When Al1 F5 Na2 [P4/mmm] is calculated with WC, the ΔE_f is -3.10 eV/atom. When Al1 Zn2 [P-3m1] is calculated with r²SCAN, the ΔE_f is 0.02 eV/atom. We ran r²SCAN on Pb1 S1 Se1 Zn1 [P6_3mc] (remark: doubtful) and found that its harmonic average of the effective mass of holes over crystal directions is 0.628 mₑ. When Al3 Cu2 Hf1 Ni1 Ti2 [Amm2] is calculated with GGA-PBEsol, the average volume per atom is 14.7 Å3/atom. We ran r²SCAN on Ta4GaInC2 [P-6m2] (on the lattice of Ta4GaAlC2) and found that its ρ(300 K) is 19.5 uOhm cm. When Fe7 Ga1 [I4/mmm] (+3% biaxial strain in the (110) plane, other dimensions held) is calculated with HSE06, the DOS near E_F (about ±0.2 eV) is 0.377 states/eV per atom, the near-E_F spin polarization is -36.32 %, the max. atomic spin moment m_s is 3.175 μB, the strain energy E_s is 13.60 meV/atom and the mean in-plane normal stress in the tension-positive convention is 5.155 GPa. When Al3 As3 B2 P2 [R3m] is calculated with HLE17, the effective mass of electrons is 0.29 mₑ. We ran r²SCAN on As1 O1 Ta1 [P2_1/c] and found that its DOS near E_F (about ±0.4 eV) is 0.334 states/eV per atom. We ran PET-OMAD-S+D3(BJ) (machine-learned potential) on Hf1 S2 Se4 Zr2 [P3m1] (-1.5% biaxial strain in the (0001) plane) and found that its strain energy E_s is 4.102 meV/atom and its mean in-plane normal stress in the tension-positive convention is -2.027 GPa. When rhombohedral KNbO3 [R3m] (+1.5% uniaxial strain along [1-100]) is calculated with r²SCAN, the average volume per atom is 13.1 Å3/atom. When unstrained KNbO3 (P4mm) is measured, the volume is 12.98 Å³/atom (diffraction). We ran GGA-PBEsol on B2 W2 Zr1 [I4/mmm] and found that its DOS near E_F (about ±0.2 eV) is 0.309 states/eV per atom, its isotropically averaged Drude plasma energy is 5.198 eV, its in-plane Drude plasma frequency is 5.332 eV, its c-axis Drude plasma frequency is 4.919 eV, its bulk resistivity × MFP, directional mean is 13.24 10⁻¹⁶ Ω m² and its resistivity–mean free path product in the basal plane is 12.41 10⁻¹⁶ Ω m². We ran GGA-PBEsol on Br1 H1 O1 Pb1 [P6_3mc] and found that its average volume per atom is 19.7 Å3/atom.